DFT results

Formula; Space group; System; Theory; Remark; Result; expt.
Ir3CuAl3; R3m; -; r²SCAN; -; "density 12.13 g/cm3; average nearest-neighbor distance ⟨dNN⟩ 2.591 Å; a-axis length 2.778 Å; c 44.31 Å; Ir-site bond length averaged over the 12 nearest neighbours 2.733 Å"; -
Rh5Fe; P4/mmm; -; HSE; -; magnetic moment per atom 0.00 μB per atom; -
C12H24N2S2; P-1; -; PBEsol+D3(BJ); doubtful: it includes the strain energy of another functional's geometry; formation energy per atom -0.18 eV atom⁻¹; -
ordered IrPdSb0.5As0.5; P4mm; -; HSE; -; mean atomic volume 16.8 Å³ per atom; -
CdHfN2; P3m1; on the lattice of ZnHfN2; r²SCAN; -; calculated band gap 2.21 eV; -
rhombohedral Bi2Te3; R-3m; -; r²SCAN; -; electron effective mass 0.12 mₑ; electron mass 0.58 m_e (tetradymite, density-of-states)
cassiterite (stannic oxide); -; -; GGA-PBEsol; -; mean atomic volume 12.2 Å³ per atom; volume 11.91 Å³/atom (diffraction)
CrIr2Sn; Fm-3m; -; optB86b-vdW; doubtful: it includes the strain energy of another functional's geometry; formation energy per atom 0.04 eV atom⁻¹; -
Sc3Si; Pm-3m; -; mBEEF; -; mean atomic volume 20.2 Å³ per atom; -
vanadium diselenide (VSe2); P-3m1; no spin; rev-vdW-DF2; -; "density of states within about 0.4 eV of the Fermi energy 0.685 states/eV per atom; total energy referenced to the ferromagnetically initialised calculation 0.76 meV per V atom"; -
Hf4MoN4; I4/m; on the lattice of Hf4ZrN4; rVV10; -; density of states within about 0.2 eV of the Fermi energy 0.293 states/eV per atom; -
ScCl3; P63/m; -; GW (G₀W₀@PBE); -; calculated band gap 5.92 eV; -
Ta5Ga2C3; R-3m; -; r²SCAN; -; mean atomic volume 13.6 Å³ per atom; -
MnCu4S5; I-4; -; r²SCAN; -; formation energy per atom -0.45 eV atom⁻¹; -
BaVNiP2; I-4m2; +1% biaxial strain in the (001) plane; MACE-MPA-0 (machine-learned potential); -; mean atomic volume 19.8 Å³ per atom; -
CaTl2Bi2; Cmcm; -; PET-MAD-S 1.6 (machine-learned potential); doubtful: it relaxed to a cell whose proportions differ from the given one's by over 8%; formation energy per atom -0.35 eV atom⁻¹; -